Calculated properties

## BiVO4 (Cc)
GGA-PBE results
formation energy from the elements: -1.92 eV/atom

## GaZrTe (I4/mmm)
r²SCAN results
compression modulus: 90 GPa

## MnIrP (Pnma)
GGA-PBE results
volume per atom: 13.5 Å³/atom

## Ba4CaHgBi4 (I222)
GGA-PBEsol results
formation energy from the elements: -0.85 eV/atom

## SrRe2Ge2 (I4/mmm)
r²SCAN results
net magnetization: 0.11 μ_B/atom

## CsF (cesium fluoride) (F-43m)
r²SCAN results
rigidity modulus: 2 GPa
Young modulus: 4 GPa
expt.: CsF (NaCl structure, Fm-3m): shear modulus 9.61 GPa (polycrystal, 298 K, Voigt-Reuss-Hill average of single-crystal constants, from single-crystal elastic constants), Young's modulus 25.41 GPa (polycrystal, 298 K, Voigt-Reuss-Hill average of single-crystal constants, from single-crystal elastic constants)

## Ba4Pb3BiO12 (P2/m)
r²SCAN results
crystal density: 8.17 g cm⁻³
E_compound − E_competing phases: -2 meV per atom
E_coh: 4.60 eV/atom
electronic density of states at the Fermi level N(EF): 0.05 per eV per atom
expt.: BaPb0.75Bi0.25O3 (alloy, I4/mcm): density 8.24 g/cm³

## YF3 (yttrium fluoride) (Pnma)
GGA-PBE results
volume per atom: 12.9 Å³/atom
expt.: volume 11.95 Å³/atom (diffraction)